Compound & Space group & System & Method & Remark & Result & experimental value \\
\hline
CI$_{3}$F$_{3}$Si & C2/m, #12 & - & rVV10 & - & electron effective mass 1.03 m_0 & - \\
Ge$_{5}$Si$_{4}$C & Imm2, #44 & +3% equibiaxial strain in (001) & MACE-MPA-0 (machine-learned potential) & - & cell volume per atom 20.1 Å^3/atom & - \\
antifluorite Li2S & Fm-3m & - & r²SCAN & - & G$_{Hill}$ 34.40 GPa; polycrystalline Young's modulus (Hill) 80.81 GPa; elastic tensor component C$_{11}$ 86.08 GPa; elastic tensor component C$_{12}$ 19.02 GPa; elastic tensor component C$_{44}$ 35.00 GPa & - \\
silica & P6$_{3}$22, #182 & -2.4% [11$\bar{2}$0] uniaxial strain & HSE06 & - & electron effective mass 0.57 m_0 & SiO2 (amorphous): electron mass 0.5 m_e (film, tunnelling effective mass, thermally grown thin oxide, Fowler-Nordheim tunnelling) \\
Mo$_{3}$Si$_{2}$ & P4/mbm, #127 & - & WC & - & calculated band-gap energy 0.00 eV & - \\
ordered Mg$_{0.25}$Cd$_{0.75}$Te & I$\bar{4}$2m, #121 & - & PET-OMat-S (machine-learned potential) & - & cell volume per atom 35.9 Å^3/atom & - \\
Fe$_{2}$Co$_{3}$Pt & P$\bar{3}$m1, #164 & - & EAM (force field) & - & cell volume per atom 11.4 Å^3/atom & - \\
TiPt$_{2}$Al & P4/mmm, #123 & - & LDA & doubtful: it includes the strain energy of another functional's geometry & ΔH$_{f}$ -0.96 eV per atom & - \\
CuSi & Immm, #71 & - & LDA & - & cell volume per atom 13.4 Å^3/atom & - \\
Fe2InSe2 & I4/mmm & - & PET-OMat-S (machine-learned potential) & - & bulk elastic modulus 22 GPa & - \\
Mg$_{2}$Hg$_{3}$SSe$_{4}$ & R3m, #160 & - & PET-OMat-S (machine-learned potential) & - & bulk elastic modulus 43 GPa & - \\
Mn16SnGe & C2/m & +3.6% uniaxial strain along [010] & HSE06 & doubtful: the average over energy may be far from the value at the Fermi level itself, and can even change the other way & density of states N(E) averaged over approximately E$_{F}$ ± 0.4 eV 0.478 states/eV per atom & - \\
Ti$_{2}$Nb$_{2}$WRu$_{3}$ & P4mm, #99 & - & HSE06 & - & ΔH$_{f}$ -0.54 eV per atom & - \\
1:2 ordered perovskite barium magnesium tantalate & - & pressurized to 9 GPa & HSE06+BSE & - & index of refraction at 589 nm (excitons included) 2.199 & - \\
elpasolite Cs$_{2}$NaYbF$_{6}$ & - & - & DSH & 4f levels left out & calculated minimum direct band gap 12.70 eV & - \\
Mn$_{5}$Fe$_{2}$Ni$_{7}$ & P4/mmm, #123 & - & HSE06 & - & density of states N(E) averaged over approximately E$_{F}$ ± 0.4 eV 0.211 states/eV per atom; spin polarisation near the Fermi level 13.39 %; maximum local spin moment 4.110 Bohr magnetons & - \\
Ti8CoPd3 & P4/mmm & +2% biaxial strain in the (110) plane & r²SCAN & - & density of states N(E) averaged over approximately E$_{F}$ ± 0.4 eV 0.721 states/eV per atom; spin polarisation near the Fermi level 2.56 %; maximum local spin moment 1.216 Bohr magnetons & - \\
SbPOCl8 & Pnma & at 1 GPa & r2SCAN+D3(BJ) & - & cell volume per atom 24.4 Å^3/atom & SbPOCl8 (Pnma) at ambient pressure: volume 26.86 Å³/atom (diffraction) \\
Fe$_{6}$Co$_{2}$MnNi & I4mm, #107 & 71% unlike-species pairs, I4mm ordering & MEAM (force field) & - & bulk elastic modulus 183 GPa & - \\
LiNbRuPb & F-43m & - & PBEsol & - & bulk elastic modulus 155 GPa & - \\
Nb4Mo3Ir2 & P-3m1 & - & PBEsol & - & cell volume per atom 16.0 Å^3/atom & - \\
lithium thioantimonite & R$\bar{3}$, #148 & -1% equibiaxial strain in (0001) & LDA & - & electron effective mass 0.99 m_0 & - \\
Be4OsGe & F-43m & on the lattice of Be4FeGe & r²SCAN & - & density of states N(E) averaged over approximately E$_{F}$ ± 0.2 eV 0.116 states/eV per atom; G$_{Hill}$ 113.7 GPa; polycrystalline Young's modulus (Hill) 300.2 GPa; elastic tensor component C$_{11}$ 543.0 GPa; elastic tensor component C$_{44}$ 76.81 GPa; Poisson's ratio ν$_{H}$ in the Hill approximation 0.320 & - \\
hafnium indium carbide MAX phase & - & - & r²SCAN & - & crystallographic density D$_{x}$ 11.46 g/cm3; average nearest-neighbor distance ⟨d$_{NN}$⟩ 2.481 Å; lattice parameter a 3.310 Å; unit-cell edge length c 14.78 Å; ⟨d⟩ from the In site to its 12 NNs 3.221 Å & density 11.57 g/cm³ (theoretical density from lattice parameters), a = 3.304 Å (powder, X-ray diffraction) \\